Simulation summary

rhombohedral InBNAs [R3m]
functional: r2SCAN
mean density of states in a window of roughly ±0.2 eV centred on EF: 0.028 states/eV per atom

orthorhombic Nb2CSi [Imm2]
functional: PET-MAD-S 1.6 (machine-learned potential)
remark: without LO-TO splitting
highest phonon wavenumber at q = 0 (without LO–TO splitting): 558 1/cm

monoclinic InSe
functional: HSE06+D3(BJ)
theoretical VBM–CBM gap: 1.66 eV
experiment: InSe (hexagonal): band gap = 1.32 eV (30 K)

La4BiAsSb2 [P2/m]
functional: N12
ΔHf: -1.16 eV atom⁻¹

trigonal Cs2BaMnBr6 [P-3m1]
functional: PBEsol+DMFT
largest lasting magnetic moment of any d shell in the paramagnetic regime: 4.878 Bohr magnetons
highest instantaneous on-site magnetic moment of the d electrons: 4.891 Bohr magnetons

Na2AlI3 [Immm]
functional: r²SCAN+SOC
volume per atom: 35.0 Å3/atom

body-centered tetragonal ZnO, uniaxially strained by +2.4% along [001]
functional: PBEsol
volume per atom: 12.3 Å3/atom
experiment: unstrained ZnO (P63mc): volume = 11.80 Å³/atom (diffraction)

rhombohedral ZnSiAs2 [R3m], pressurized to 6 GPa
functional: r2SCAN
a-axis lattice constant: 3.863 Å
unit-cell parameter c: 18.80 Å
ρ: 4.986 g/cm^3
mean nearest-neighbor separation: 2.309 Å
smallest first-neighbour distance of zinc: 2.316 Å
maximum distance from Zn to its first-shell neighbors: 2.441 Å
experiment: ZnSiAs2 (chalcopyrite, I-42d) at ambient pressure: density = 4.7 g/cm³

hexagonal WMoTaC3 [P-6]
functional: PBEsol
remark: without LO-TO splitting
highest phonon wavenumber at q = 0 (without LO–TO splitting): 659 1/cm

orthorhombic NbMoSi4C6 [Pmm2]
functional: MACE-MPA-0 (machine-learned potential)
lowest zone-center optical phonon frequency (negative if imaginary): 58.94 1/cm

Sr2ScO3Cl [P4/nmm], +3% uniaxial strain along [110], other dimensions held
functional: r²SCAN+D3(BJ)-ATM
mean high-frequency relative permittivity: 3.534
zero-frequency electronic refractive index (directional average): 1.880

CsCl-type RhAl, under biaxial strain of -2% in the (110) plane
functional: rev-vdW-DF2
remark: without LO-TO splitting
highest phonon wavenumber at q = 0 (without LO–TO splitting): 316 1/cm

monoclinic WMoSi2 [P21/m]
functional: PET-OMat-S (machine-learned potential)
Voigt–Reuss–Hill shear modulus: 123.2 GPa
VRH-averaged elastic modulus E: 312.3 GPa
ν (Hill average): 0.268
longitudinal wave speed cL in a polycrystal: 6.298 km/s
transverse elastic wave velocity in the polycrystal: 3.548 km/s
θD from the mean sound velocity: 484.7 K

monoclinic CaPbC4N4S4 [C2]
functional: optB88-vdW
remark: doubtful
directionally averaged hole effective mass (harmonic mean): 1.538 m₀

rhombohedral MgTi2C [R3m]
functional: MACE-MPA-0 (machine-learned potential)
volume per atom: 15.0 Å3/atom

rhombohedral BaLa2ZrO6 [R3]
functional: SevenNet-l3i5 (machine-learned potential)
ΔHf: -3.25 eV atom⁻¹

Ba2Sb [Fm-3m]
functional: PET-OMat-S (machine-learned potential)
ΔHf: -0.85 eV atom⁻¹

vulcanite CuTe, under biaxial strain of +4.5% in the (001) plane
functional: r²SCAN+rVV10
volume per atom: 23.5 Å3/atom
experiment: unstrained CuTe (Pmmn): volume = 21.37 Å³/atom (diffraction)

Hg2MoWO8 [C2]
functional: r²SCAN+D3(BJ)
ε(0): 12.4

hexagonal SrPd2In [P63/mmc], uniaxially strained by +1% along [11-20]
functional: HSE06
mean density of states in a window of roughly ±0.2 eV centred on EF: 0.380 states/eV per atom
total energy per atom referenced to zero strain: 0.935 meV per atom
uniaxial tensile stress (negative in compression): 1.233 GPa

monoclinic CaIn2Sb [C2/m]
functional: PBEsol
theoretical VBM–CBM gap: 0.00 eV

monoclinic ScBi3Se4Cl4 [Cm]
functional: MACE-MPA-0+D3(BJ) (machine-learned potential)
Voigt–Reuss–Hill shear modulus: 12.76 GPa
VRH-averaged elastic modulus E: 32.99 GPa
largest normal-mode wavenumber at the simulation cell's Brillouin-zone center: 276.6 1/cm
energy of mixing ΔE_mix (reference states: BiSeCl and ScSeCl, both in space group P63mc): 1.264 meV per atom
ν (Hill average): 0.292

tetragonal BeCdO2 [I-42d]
functional: PBEsol
volume per atom: 10.4 Å3/atom

tetragonal HfFeNiSi2 [I-4m2]
functional: r²SCAN+rVV10
mean density of states in a window of roughly ±0.2 eV centred on EF: 0.471 states/eV per atom